{"compound": "Ti3GeO8", "space_group": "Cmmm", "method": "HSE06 hybrid DFT", "calculated direct band gap [eV]": 3.150}
{"compound": "Pb2GaSbO6", "space_group": "P4/mmm", "system": "+2% biaxial strain in the (100) plane, other dimensions held", "method": "DFT (PBE)", "calculated direct band gap [eV]": 0.424}
{"compound": "Mg3HgF8", "space_group": "Pmmm", "method": "DFT-LDA", "calculated direct band gap [eV]": 2.796}
{"compound": "Sr2HfZrO6", "space_group": "P4/mbm", "system": "+1.2% biaxial strain in the (001) plane", "method": "HSE06@PBE", "calculated direct band gap [eV]": 5.621}
{"compound": "Zn6S5Se", "space_group": "P3m1", "system": "-1% biaxial strain in the (0001) plane", "method": "HSE06@PBE", "calculated direct band gap [eV]": 2.725}
{"compound": "HfPtS4", "space_group": "P3m1", "method": "rev-vdW-DF2", "calculated direct band gap [eV]": 1.366}
{"compound": "InGa3S4", "space_group": "P3m1", "method": "r2SCAN+D3(BJ)", "calculated direct band gap [eV]": 1.603}
{"compound": "SrTiO3", "space_group": "R3m", "method": "B3LYP", "calculated direct band gap [eV]": 4.295, "experiment": "SrTiO3 (perovskite, Pm-3m): smallest direct gap 3.75 eV (ellipsometry)"}
{"compound": "ZrO2", "space_group": "P3121", "method": "DFT (PBEsol)", "calculated direct band gap [eV]": 4.699, "experiment": "ZrO2 (monoclinic, P21/c): smallest direct gap 5.3 eV (electron energy loss spectroscopy)"}
{"compound": "Ti2CO2", "space_group": "I-4m2", "system": "+3% uniaxial strain along [100]", "method": "r2SCAN meta-GGA", "calculated direct band gap [eV]": 1.211}
{"compound": "Li2TaNbO6", "space_group": "R3", "method": "HSE06@PBE", "calculated direct band gap [eV]": 5.475}
{"compound": "rock-salt RbBr", "system": "+3% biaxial strain in the (110) plane", "method": "DFT-LDA", "calculated direct band gap [eV]": 4.011, "experiment": "unstrained RbBr (rocksalt, Fm-3m): band gap 7.4 eV"}
{"compound": "K2ClI", "space_group": "P4/mmm", "system": "on the lattice of Tl2ClI", "method": "GW (G0W0 from PBE)", "calculated direct band gap [eV]": 6.574}
{"compound": "K2PdO2", "space_group": "Immm", "method": "HSE06@PBE", "calculated direct band gap [eV]": 3.328}
{"compound": "Sc2GeSiO7", "space_group": "Cm", "system": "+2.4% biaxial strain in the (010) plane, other dimensions held", "method": "DFT (PBEsol)", "calculated direct band gap [eV]": 4.254}
{"compound": "BaCdF2Cl2", "space_group": "R-3m", "system": "on the lattice of BaHgF2Cl2", "method": "DFT (PBEsol)", "calculated direct band gap [eV]": 3.015}